* SrPd3Cu2 (P6/mmm, no. 191): r2SCAN meta-GGA volume 17.4 Å³/atom
* YCd2AuSe4 (P-3m1, no. 164): r2SCAN meta-GGA volume 29.7 Å³/atom
* BaSiF6 (R-3m): r2SCAN meta-GGA volume 13.1 Å³/atom [experimental value: volume = 13.08 Å³/atom (diffraction)]
* NaW2O6 (I4/mmm): r2SCAN meta-GGA volume 12.4 Å³/atom
* BaTl2In2 (I4/mmm, no. 139): r2SCAN meta-GGA volume 31.7 Å³/atom
* Ca6Ti5GeO18 (P21): r2SCAN meta-GGA volume 11.0 Å³/atom
* LiCuCO3 (Cmcm, no. 63): r2SCAN+rVV10 volume 10.8 Å³/atom
* β-Tl2TeO3: r2SCAN+rVV10 volume 20.1 Å³/atom [experimental value: Tl2TeO3 (Pban): volume = 20.07 Å³/atom (diffraction)]
* Si3P2 (Imma, no. 74): r2SCAN meta-GGA volume 22.5 Å³/atom
* LiAlBr4 (Cmcm, no. 63): rev-vdW-DF2 volume 27.6 Å³/atom
* Li2IrN (Immm, no. 71): r2SCAN meta-GGA volume 11.7 Å³/atom
* Na2MgSiS4 (I-4, no. 82): r2SCAN meta-GGA volume 23.1 Å³/atom
* InGaO3 (Pna21): HSE06 hybrid DFT volume 11.9 Å³/atom [experimental value: InGaO3 (P63/mmc): volume = 11.42 Å³/atom (diffraction)]
* SrAgP (P63/mmc, no. 194): r2SCAN+rVV10 volume 22.9 Å³/atom [experimental value: volume = 23.09 Å³/atom (diffraction)]
* HfZrOCl2 (P3m1, no. 156): optB86b-vdW volume 17.8 Å³/atom
* MgZnNBr (Cmcm, no. 63): r2SCAN meta-GGA volume 18.1 Å³/atom